Calculated properties

According to PBEsol+D3, NaSrSb (F-43m) has a volume of 35 Å³/atom. According to MACE-MPA-0 (machine-learned potential), cubic Ti$_2$TaSn (Fm-3m) has a volume of 17 Å³/atom. At the r2SCAN level, InAl4P4Sb (R3m) shows a volume of 23 Å³/atom. At the PBEsol level, marcasite-type RuAs2 (Pnnm) (+1% uniaxial strain along [001]) shows a volume of 17 Å³/atom. When unstrained RuAs2 (Pnnm) is measured, the volume is 16.61 Å³/atom (diffraction).